Simulation summary

According to r2SCAN meta-GGA, Ta₂V₃CN₄ [P3m1] has a density of electronic states g(E) within roughly 0.2 eV on either side of the Fermi level of 0.345 states/eV per atom.
At the DFT (PBEsol) level, MgCd₂ZnO₄ [Pm] ((100) biaxial strain, ε = -0.8%) shows an average electron effective mass of 0.13 m₀.
At the DFT-LDA level, Ge₂SbGaTe₅ [P3m1] ((0001) biaxial strain, ε = +1.5%) (remark: doubtful) shows a density of electronic states g(E) within roughly 0.2 eV on either side of the Fermi level of 0.248 states/eV per atom.
At the SCAN level, beta-quartz SiO₂ (remark: doubtful: it includes the strain energy of another functional's geometry) shows an energy relative to the C2221 phase of 0.75 meV per atom.
At the SCAN level, rocksalt MgSe [Fm3̄m] shows an average electron effective mass of 0.30 m₀.
According to r2SCAN meta-GGA, Ba₂Sr₂Sn₃Si₅ [Cm] ((001) biaxial strain, ε = -1%) has a distance from barium to the furthest atom in its first coordination sphere of 3.436 angstrom and an εzz (z normal to the (001) plane) of 0.352 %.
According to DFT (PBEsol), SrAl₄ [I4/mmm] has a length of lattice vector a of 4.410 angstrom, a lattice parameter c of 11.19 angstrom, a ρ_calc of 2.984 g/cm^3 and an average distance from each atom to its closest neighbor of 2.779 angstrom. In experiments on it, a = 4.461, c = 11.209 Å and the density is 2.948 g/cm³ (X-ray density).
At the r2SCAN meta-GGA level, MgZn₂Te₃ [Cm] (uniaxial strain ε = +1% along [100]) shows a volume of 30.4 Å3/atom.
At the PET-OMat-S (machine-learned potential) level, Ni₇Al₂Si₂ [P6̄m2] shows a volume of 11.8 Å3/atom.
According to DFT (PBE), Mg₃ZnS₂Se₂ [I4/mmm] (uniaxial strain ε = +2.25% along [100]) has a lattice parameter c of 10.68 angstrom, a ρ_calc of 3.885 g/cm^3, an average distance from each atom to its closest neighbor of 2.643 angstrom, a min. Se–1NN distance of 2.649 angstrom, a distance from selenium to the furthest atom in its first coordination sphere of 2.724 angstrom and a mean transverse normal strain of -0.542 %.
At the DFT (PBE) level, ScGaTa₂O₈ [Imm2] shows a formation energy per atom of -2.78 eV atom⁻¹.
According to r2SCAN meta-GGA, Ta2MoN3 [P3] has a ρ_calc of 12.31 g/cm^3, an average distance from each atom to its closest neighbor of 2.063 angstrom, a length of lattice vector a of 5.187 angstrom, a lattice parameter c of 5.788 angstrom and an average distance from the Mo site to its first coordination shell of 2.110 angstrom.
At the PET-OMat-S (machine-learned potential) level, MgZn2-type ScOs₂ shows a volume of 16.8 Å3/atom.
According to DFT-LDA, In₂PAs [R3m] has a volume of 26.0 Å3/atom.
At the DFT (PBE) level, paraelectric LiNbO₃ ((0001) biaxial strain, ε = +1.5%) shows a calculated bandgap of 2.45 eV. Experiment gives unstrained LiNbO3 (phase not stated) a band gap of 4.19 eV (6 K, indirect, optical absorption).
According to DFT (PBEsol), cubic KGeI₃ (remark: without LO-TO splitting) has a maximum zone-center phonon frequency (no LO-TO splitting) of 40 1/cm.
At the r2SCAN meta-GGA level, Sr₂HfNbO₆ [P4/mmm] (remark: doubtful: it includes the strain energy of another functional's geometry) shows a formation energy per atom of -3.35 eV atom⁻¹.
At the GFN1-xTB (tight binding) level, Mo₂SSe₃ [P3m1] (+4.5% [11̄00]/[112̄0] shear strain) shows an average electron effective mass of 0.95 m₀.
At the BLYP level, La₃Pt₂ [R3̄] shows a density of electronic states g(E) within roughly 0.4 eV on either side of the Fermi level of 1.050 states/eV per atom.
At the PBEsol+U level, CaCr₂O₄ [Imma] shows a largest local magnetic moment (spin contribution) of 2.770 Bohr magnetons. In experiments on CaCr2O4 (Pnma), the ordered moment is 2.88 μB (for Cr, 1.5 K, neutron powder diffraction).
According to RPBE, ScAlO₃ [R3c] (uniaxial strain ε = -1.2% along [0001]) has a volume of 10.1 Å3/atom. In experiments on unstrained ScAlO3 (Pnma), the volume is 9.30 Å³/atom (293 K, diffraction).
At the PET-OMat-S+D3(BJ) (machine-learned potential) level, Pb₃ZrTi₂O₉ [Pmm2] ((010) biaxial strain, ε = -4.5%) shows an E(ε) − E(0) of 34.80 meV per atom and a half-trace of the in-plane stress tensor (compression negative) of -10.33 GPa.
According to PBE0@PBE, SrAl₂HfO₆ [R32] (12 GPa) has a calculated direct gap Eg,dir of 6.574 eV.
According to DFT (PBEsol), WSi2 [Fm-3m] (remark: doubtful) has a mean carrier speed at the Fermi energy of 4.793 10⁵ m/s.